Calculated properties

| formula | space group | system | method | remark | result | expt. |
|---|---|---|---|---|---|---|
| NH₄NO₃ | P-42₁m, #113 | - | hybrid DFT (HSE06) | - | computed smallest direct band-gap energy Eg,dir 5.62 eV | - |
| Ti₃SnO | Cmcm, #63 | - | DFT (r2SCAN) | - | volume 14.8 Å^3/atom | - |
| ScCo₃C | Pm-3m, #221 | (100) surface | DFT (r2SCAN) | - | r2SCAN-calculated hydrogen adsorption energy ΔE_H -1.43 eV | - |
| Bi₃TaO₇ | P-1, #2 | - | DFT (r2SCAN) | - | ρ 9.30 g/cc; energy relative to competing phases -3 meV per atom; atomisation energy per atom 5.07 eV/atom | Bi3TaO7 (phase not stated): density 9.327 g/cm³ (from XRD lattice parameters) |
| BaPt₂Ga₅ | Immm, #71 | - | DFT (r2SCAN) | - | modulus of rigidity 42 GPa; elastic modulus 105 GPa | - |
| SrCrTeO₆ | C2, #5 | - | r²SCAN+U | - | maximum local magnetic moment 1.68 μ_B; μ_0M_s 0.00 T; energy of the lowest non-ferromagnetic order relative to the ferromagnetic state -2 meV per magnetic atom | - |
| K₂ZnI₄ | P2₁/m, #11 | - | hybrid DFT (HSE06) | - | computed smallest direct band-gap energy Eg,dir 4.19 eV | - |
| Al₄GeC₄ | P6₃mc, #186 | - | hybrid DFT (HSE06) | - | computed smallest direct band-gap energy Eg,dir 2.43 eV; computed Eg (with SOC) 1.62 eV | - |
| Ca₁₂Bi₇GaGe₁₂O₄₈ | R-3, #148 | - | r²SCANh | - | volume 13.3 Å^3/atom | - |
| Mg₂Si₂AsP₃ | C2, #5 | - | hybrid DFT (HSE06) | - | computed smallest direct band-gap energy Eg,dir 1.93 eV | - |
| CaGa2P2 | P63/mmc | - | hybrid DFT (HSE06) | - | computed smallest direct band-gap energy Eg,dir 1.58 eV | - |
| Ga₂Si₂O₇ | P2₁/c, #14 | - | DFT (r2SCAN) | - | energy of the self-trapped hole level above the valence band maximum 2.64 eV; EST(h⁺) 1.10 eV; energy level above the VBM of a hole self-trapped on O 2.64 eV | - |
| Sr₆HoSc(BO₃)₆ | R-3, #148 | - | hybrid DFT (HSE06) | 4f levels left out | computed band-gap energy 6.57 eV | - |
| BiScSe | P4/nmm, #129 | neutral Se vacancy (V_Se) | DFT (r2SCAN) | - | change in total cell magnetization due to one vacancy 0.00 μ_B | - |
| Na₂AgSb | Cmcm, #63 | - | hybrid DFT (HSE06) | - | computed band-gap energy 1.08 eV | - |
| Ca3Ga3TaSi2O14 | P321 | temperature: 300 | self-consistent phonons (a learned potential corrected by r²SCAN, on DFT's structure as the potential relaxed it when warm) | - | SCPH lowest static phonon frequency of the superlattice at room temperature with an interatomic potential corrected to the r2SCAN level 45 cm^-1; lowest cell-doubling ω_static (SCPH, 300 K, r2SCAN-corrected MLP) 48 cm^-1; static frequency of the lowest-lying zone-centre optic mode at room temperature by SCPH with an interatomic potential corrected to the r2SCAN level 64 cm^-1; static frequency of the softest zone-centre optic mode, when that mode is polar, from SCPH at room temperature using an r²SCAN-corrected interatomic potential 64 cm^-1; anharmonicity measure σ including zero-point motion at room temperature from SCPH with an r2SCAN-corrected potential 0.21; SCPH volume V at room temperature with an interatomic potential corrected to the r2SCAN level 12.45 Å^3/atom | volume 12.35 Å³/atom (diffraction) |
| ZrTaS4 | P2/m | - | r²SCAN+D4 | - | modulus of rigidity 28 GPa; elastic modulus 68 GPa | - |
| rock-salt GeS | - | - | DFT (r2SCAN) | - | ΔHf -0.14 eV/atom | GeS (Pnma): formation enthalpy -69 kJ/mol (298 K) |
| Y₂Co₁₅Ga₂ | R-3m, #166 | - | DFT (r2SCAN) | - | volume 12.9 Å^3/atom | - |
| Ce₂PbC₂ | C2/c, #15 | (101) surface | RPBE | - | adsorption energy of atomic oxygen at the GGA-RPBE level -1.33 eV | - |
| Mn2Ge3O8 | C2/m | - | r²SCAN+U | - | compression modulus 165 GPa | - |
| antiperovskite Tm₃InN | - | - | DFT (r2SCAN) | - | compression modulus 102 GPa | - |
| Sc₂MoO₆ | P321, #150 | - | r²SCAN+rVV10, without spin-orbit coupling, averaged at 300 K, over all directions | - | mean hole effective mass mh* 5.22 m₀ | - |
| Sc₃CuGa₂ | P-3m1, #164 | - | r²SCAN+rVV10 | - | magnetic moment per atom 0.00 μB per atom | - |
| Ra5Rh14B10 | Fmmm | (012) surface | DFT (r2SCAN) | - | specific surface energy 0.82 J/m^2 | - |
| langasite-type La₃Ga₅SnO₁₄ | - | - | DFT (r2SCAN) | - | magnetic moment per atom 0.00 μB per atom | - |
| Ba2CdSe3 | Pnma | - | DFT (r2SCAN) | - | compression modulus 38 GPa | - |
| SrCuP | P6₃/mmc, #194 | - | r²SCANh | - | ΔHf -0.99 eV/atom | - |
| Ba₂Pd₃ | Cmcm, #63 | (010) surface | DFT (r2SCAN) | - | specific surface energy 0.33 J/m^2 | - |
| Th₃Ni₄Si₄ | Immm, #71 | - | DFT (r2SCAN) | - | ρ 8.90 g/cc; energy relative to competing phases -14 meV per atom; atomisation energy per atom 5.87 eV/atom; density of states at the Fermi energy 0.60 per eV per atom | - |
| K₃InP₂ | Ibam, #72 | - | DD-r²SCANH with spin-orbit coupling | - | computed band-gap energy 2.00 eV | - |
| FeB-type HfSi | Pnma | dilute As solute | DFT (r2SCAN) | - | As solution energy E_sol -0.48 eV; As dissolution enthalpy under solute-saturated conditions 1.03 eV; ΔV per As atom 2.2 Å3 | - |